Formula & Space group & Case & Theory & Remark & Result & measured \\
\hline
TiSc₂SrO₆ & Pmn2₁ & - & GW (G0W0@r2SCAN) & - & calculated widest gap near the Fermi level 5.173 eV; calculated gap between filled and empty levels 5.173 eV & - \\
U₃H₂O₁₀ & P1̄ & P(O) (site 5 of 5), 1 out of 20 & HSE06 hybrid DFT & doubtful & calculated widest gap near the Fermi level 1.530 eV & - \\
pyrite PtP₂ & - & - & PBE0@PBE & - & calculated widest gap near the Fermi level 2.219 eV; calculated gap between filled and empty levels 2.219 eV & - \\
AlGa₇P₆As₂ & Cmm2 & B(Ga) (site 5 of 5), x_B = 14.3% & HSE06 hybrid DFT & - & calculated widest gap near the Fermi level 1.682 eV; calculated gap between filled and empty levels 1.682 eV & - \\
Sc2GaAl2N5 & R-3m & neutral Sc-on-Al antisite, 40-atom cell & HSE06 hybrid DFT & - & calculated widest gap near the Fermi level 2.262 eV; calculated gap between filled and empty levels 2.262 eV & - \\
Mg3ZnSi2O8 & R-3m & Cl substituting for O (3-fold site), 1 in 16 & HSE06 hybrid DFT & - & calculated widest gap near the Fermi level 4.592 eV; calculated gap between filled and empty levels 0.000 eV & - \\
CdCs₃Cl₅ & I4/mcm & neutral Csᵢ, supercell size: 36 atoms & HSE06 hybrid DFT & - & calculated widest gap near the Fermi level 3.018 eV; calculated gap between filled and empty levels 1.237 eV; net spin moment of the cell 1 μB; largest spin moment on one atom 0.158 μB & - \\
TiAgScS₄ & Imma & Ga(Ti), 1 out of 4 & HSE06 hybrid DFT & - & calculated widest gap near the Fermi level 0.762 eV; calculated gap between filled and empty levels 0.000 eV & - \\
Sn3O4 & P21/c & Te substituting for Sn (3-fold site), 1 in 12 & HSE06 hybrid DFT & - & calculated widest gap near the Fermi level 1.571 eV; calculated gap between filled and empty levels 1.571 eV & Sn3O4 (P21/c): band gap 2.46 eV (powder, nanostructure, UV-vis diffuse reflectance) \\
wurtzite MgTe & P6₃mc & - & HSE06 hybrid DFT & - & calculated widest gap near the Fermi level 3.354 eV; calculated gap between filled and empty levels 3.354 eV & band gap 3.49 eV (β, wurtzite, direct) \\
FeRuTe₄ & P2/m & Bi(Te) (3-fold site), 1 out of 16 & HSE06 hybrid DFT & - & calculated widest gap near the Fermi level 0.680 eV; calculated gap between filled and empty levels 0.000 eV & - \\
Ga3AlP2As2 & Amm2 & Si substituting for As, 1 in 8 & rev-vdW-DF2 & - & calculated widest gap near the Fermi level 0.897 eV; calculated gap between filled and empty levels 0.000 eV & - \\